Calculated properties

r2SCAN+rVV10 gives a Ge-on-Sb substitution in Bi1 Sb1 Te3 in R3m (substituted fraction x = 1/7) a theoretical width of the largest electronic gap close to EF of 0.295 eV and a theoretical highest occupied to lowest unoccupied eigenvalue gap of 0.000 eV.

DFT (PBE) predicts that the (010) surface of WMoGe2Si2 in Cmmm (12.1 Å film) has a mean nearest-neighbor separation of 2.592 angstrom, a height difference between the highest and lowest nuclei in the film of 11.31 angstrom and a minimum nearest-neighbour distance of 2.415 angstrom.

r2SCAN meta-GGA gives Pb substituting for In in InGaTe2 in P4/mmm (25% Pb) a mean density of states in a window of roughly ±0.4 eV centred on EF of 0.401 states/eV per atom.

GLLB-SC gives WMoSeTe3 in Pm a CBM effective mass of 0.55 mₑ.

r2SCAN meta-GGA gives the (11-20) facet of Mo1 N2 Nb1 in P-6m2 (7.2 Å thick layer) a γ_surf of 2.37 J/m^2.

DFT (PBEsol) gives an O-on-N substitution (site 2 of 4) in ordered Ga2.5Al0.5N2As in P3m1 (substituted fraction x = 1/12) a substitution energy of -1.23 eV.

DFT-LDA predicts that the (0001) facet of Al2 Cu1 in P-3m1 (6.2 Å thick layer) has a WF of 4.43 eV.

SevenNet-l3i5 (machine-learned potential) gives Co1 Mn1 Ti2 in P4/mmm a heat of formation of -0.46 eV atom⁻¹.

DFT (PBE) predicts that S substituting for P in zinc-blende BP in F-43m (1 in 27) (remark: doubtful: it includes the strain energy of another functional's geometry) has a substitution energy of 1.75 eV.

HSE06 hybrid DFT predicts that a 2D form of ordered W0.5Mo0.5Te2 in Cm (number of layers: 3) has a theoretical Eg^dir of 1.440 eV.

DFT (PBEsol) predicts that a Sb-on-Se substitution in Br2 Li4 Se2 Sr1 in P4/mmm (substituted fraction x = 1/8) has a total spin moment ms of the cell of 1 μ_B and a maximum spin magnetic moment on a single atom of 0.266 μ_B.

r2SCAN meta-GGA gives a P-on-Ge substitution (site 3 of 6) in ordered Sn0.25Ge0.75 in Pmn21 (8.33% P-doped) (remark: doubtful: the k-mesh, or the interpolation on it, may be too coarse) a cell length a of 4.250 angstrom, a unit-cell parameter b of 13.54 angstrom, a c-axis length of 7.145 angstrom, a doped-site bond distance d_avg, averaged over the 4 nearest neighbours of 2.511 angstrom and a relative change in volume per atom of -0.187 %.

PET-OMat-S (machine-learned potential) predicts that the (11-20) facet of ordered In0.6Al0.4As0.8Sb0.2 in R3m (6.5 Å thick layer) has a γ_surf of 0.47 J/m^2.

DFT (PBE) gives the (010) surface of NiAuSn8 in C222 (5.8 Å film) a WF of 4.18 eV.

HSEsol gives monoclinic HfO2 in P21/c a theoretical E_gap of 5.53 eV. Measurements on it find a band gap of 5.9 eV.

DFT (PBE) predicts that a C-on-N substitution (site 2 of 6) in ordered In0.5Ga0.5N in P3m1 (substituted fraction x = 1/18) (remark: doubtful: the moment doesn't fit the electron count, so bands are partly filled on this k-mesh) has a total spin moment ms of the cell of 0.751 μ_B and a maximum spin magnetic moment on a single atom of 0.181 μ_B.

PBE+D3(BJ) gives a neutral Ge vacancy in C1 Ge2 O2 in I-4m2 (25 atoms per supercell) an avg. 1NN radial relaxation around the defect (+ outward, − inward) of 0.127 angstrom and a largest displacement of a host atom of 0.442 angstrom.

DFT (PBE) gives the (100) facet of tetragonal strontium hafnium oxide in I4/mcm (5.7 Å thick layer) an E_vac − E_VBM of 5.35 eV.

DFT-LDA gives the (010) facet of diaspore-type ScHO2 (6.5 Å thick layer) a theoretical E_gap of 4.18 eV.

DFT (PBEsol) gives ordered Sn0.25Si0.25Ge0.5 in Fmm2 a mean density of states in a window of roughly ±0.2 eV centred on EF of 0.059 states/eV per atom.

HSE06@PBE predicts that a 2D form of indium(II) sulfide (InS) in P63/mmc (number of layers: 2) has an E_vac − E_VBM of 6.58 eV.

PW91 gives the (0001) facet of Ag3 Au1 in P63/mmc (7.2 Å thick layer) (remark: doubtful) a mean density of states in a window of roughly ±0.2 eV centred on EF of 0.476 states/eV per atom.

PBE+D3(BJ) predicts that a 2D form of PbFCl-type calcium hydride bromide (1L nanosheet) has a heat of formation of -1.47 eV atom⁻¹.

PW91 predicts that a P-on-C substitution in C2 N3 Nb2 W3 in P-6m2 (substituted fraction x = 1/8) has a mean density of states in a window of roughly ±0.4 eV centred on EF of 0.290 states/eV per atom.

DFT (PBEsol) gives Al2 B3 Ga1 In2 P8 in Pm a CBM effective mass of 0.35 mₑ.

DFT (PBE) predicts that a sheet of As4S2OSe3 (remark: doubtful) has an E_vac − E_VBM of 5.20 eV.

DFT (PBEsol) gives the (0001) facet of trinickel disulphide (Ni3S2) in R32 (4.7 Å thick layer) a theoretical E_gap of 0.00 eV. In experiments on bulk Ni3S2 (R32), the band gap is 0 eV (a metal, no gap).

PET-MAD-S 1.6 (machine-learned potential) predicts that Sn substituting for Ga in Ga2Al3 in C2/m (1 in 16) has a substitution energy of 0.61 eV.

PBE+D3(BJ) gives As substituting for S (site 2 of 8) in TiSn2NbS8 in P3m1 (4.17% As) a mean density of states in a window of roughly ±0.4 eV centred on EF of 0.279 states/eV per atom.

PBE+D3(BJ) gives the neutral H interstitial in ordered Hf0.8Ti0.2S2 in P-1 (30-atom host supercell, chemical potentials taken from the elemental phases) an energy of formation of 0.28 eV.

DFT-LDA gives a Nb-on-Hf substitution (site 2 of 3) in ordered Hf0.75Zr0.25S1.75Se0.25 in P1 (substituted fraction x = 1/6) (remark: doubtful: it includes the strain energy of another functional's geometry) a substitution energy of 1.95 eV.

r2SCAN meta-GGA gives a 2D form of boron nitride (BN) in P-6m2 (number of layers: 3) a mh* (harmonic average over directions) of 2.901 mₑ.